Calculated properties

Within DFT-PBEsol, the (100) surface of SrCu2O3 (space group Pmmn) (7.9 Å film) (remark: doubtful: the gap is so narrow that the bands may be crossed or inverted) is found to have a calculated minimum vertical band gap of 0.052 eV.
wurtzite cadmium(II) selenide was studied in MACE-MPA-0 (machine-learned potential), where its volume per atom equals 30.3 A^3/atom. Measurements on it find a volume of 28.05 Å³/atom (diffraction).
Within DFT (LDA), phosphorus at the carbon position (site 1 of 3) in TiTa<sub>3</sub>C<sub>3</sub> (space group R3m) (8.33% P) is found to have a mean density of states in a window of roughly ±0.4 eV centred on E<sub>F</sub> of 0.427 states/eV per atom.
The (110) facet of zincblende gallium monoarsenide (10.1 Å film) was studied in DFT-PBEsol, where its IP equals 4.95 eV. As measured, it has an ionisation energy of 5.4 eV (single crystal, (110) face, cleaved surface, photoelectric yield spectra).
The (10-10) facet of InGaO<sub>3</sub> II (8.6 Å film) was studied in PBEsol+D3(BJ), where its electron affinity equals 5.11 eV.
The neutral nickel vacancy in fluorite-type nickel disilicide (24-atom cell, Si-rich) was studied in MACE-MPA-0 (machine-learned potential), where its defect formation energy equals 1.26 eV.
The (010) facet of GeSiO<sub>4</sub> (space group P2<sub>1</sub>/c) (8.6 Å film) was studied in DFT (LDA) (remark: doubtful: it includes the strain energy of another functional's geometry), where its surface energy γ equals 1.46 J m⁻².
Within DFT-PBE, nitrogen at the oxygen position (next to 1 Fe and 2 Nb) in ferric niobate (FeNbO<sub>4</sub>) (space group Cmmm) (1 in 24) is found to have a cell parameter a of 6.570 angstrom, a length of lattice vector b of 6.779 angstrom, a c of 3.051 angstrom, an average distance from the impurity site to the 3 nearest atoms of 1.957 angstrom and a ΔV/V (per-atom volumes) of -0.183 %.
Within LAK, the neutral silicon vacancy (site 2 of 5) in GeSi<sub>5</sub>N<sub>8</sub> (space group Pm) (28-atom cell) is found to have a total spin moment m<sub>s</sub> of the cell of 4 μ_B and a largest local spin magnetic moment μ<sub>spin</sub> of 0.752 μ_B.
Ti2CO2 (space group I-4m2) was studied in DFT-PBEsol, where its cell parameter a equals 3.267 angstrom, its c equals 11.74 angstrom, its mass per unit volume equals 3.704 g/cm3, its mean nearest-neighbour (NN) spacing equals 1.875 angstrom and its minimum interatomic distance equals 1.835 angstrom.
A neutral Ga-on-P antisite in GaAlNP (space group Pmm2) (32-atom cell) was studied in DFT-PBEsol, where its mean radial displacement of the defect's first coordination shell (positive outward) equals 0.137 angstrom and its largest host-atom relaxation distance equals 0.336 angstrom.
A (100)-cut slab of manganese monophosphide (MnP) (about 8 Å thick, with As for the outermost P) was studied in DFT-PBE, where its work function equals 4.65 eV.
Within DFT-PBEsol, Fe3Al (space group Fm-3m) is found to have a volume per atom of 11.3 A^3/atom.
Within DFT-PBEsol, the (10-10) facet of hcp elemental cadmium (15.2 Å film) is found to have a mean nearest-neighbour (NN) spacing of 2.933 angstrom, a vertical distance between the film's topmost and bottommost nuclei of 13.07 angstrom and a minimum interatomic distance of 2.933 angstrom.
Within PET-OMat-S (machine-learned potential), laurionite-type HPbOBr is found to have a volume per atom of 20.0 A^3/atom.
A two-dimensional structure of WSSe (space group P-3m1) (2 layers) was studied in optB88-vdW (remark: doubtful), where its IP equals 4.46 eV.
A two-dimensional structure of Cr<sub>2</sub>I<sub>3</sub>Br<sub>3</sub> was studied in RPBE+U, where its m<sub>h</sub>* (harmonic average over directions) equals 0.820 m_e and its largest local spin magnetic moment μ<sub>spin</sub> equals 3.405 μ_B.
The (110) surface of NbRu2Al (space group Fm-3m) (6.4 Å film) was studied in DFT (LDA), where its mean density of states in a window of roughly ±0.2 eV centred on E<sub>F</sub> equals 0.775 states/eV per atom.
The (110) facet of diamond (carbon) (5.0 Å film, hydrogen-capped) was studied in DFT-PBE, where its IP equals 3.52 eV.
Bismuth at the selenium position in Te<sub>5</sub>Se (space group C2) (1 in 6) was studied in rev-vdW-DF2 (remark: doubtful: it includes the strain energy of another functional's geometry), where its substitution energy E<sub>sub</sub> equals -0.19 eV.
The (110) facet of boron nitride (BN) (space group F-43m) (7.6 Å film) was studied in DFT-PBEsol, where its electron affinity equals 4.25 eV. Experimentally, BN (cubic, F-43m) has an electron affinity of -0.3 eV.
Carbon at the nitrogen position (next to 1 In and 5 Sc) in Sc<sub>5</sub>InN<sub>6</sub> (space group C2/m) (1 in 12) was studied in DFT-PBEsol, where its substitution energy E<sub>sub</sub> equals 3.85 eV.
WVC<sub>2</sub> (space group Pmm2) was studied in DFT-PBE, where its mean density of states in a window of roughly ±0.4 eV centred on E<sub>F</sub> equals 0.642 states/eV per atom, its G<sub>VRH</sub> equals 190.4 GPa, its E<sub>VRH</sub> equals 477.4 GPa and its Poisson's ratio (Voigt–Reuss–Hill average) equals 0.254.
The neutral V(Te) defect (3-fold site) in a sheet of Sb2SSeTe (20-atom supercell, elemental reference states) was studied in DFT-PBEsol, where its defect formation energy equals 1.10 eV.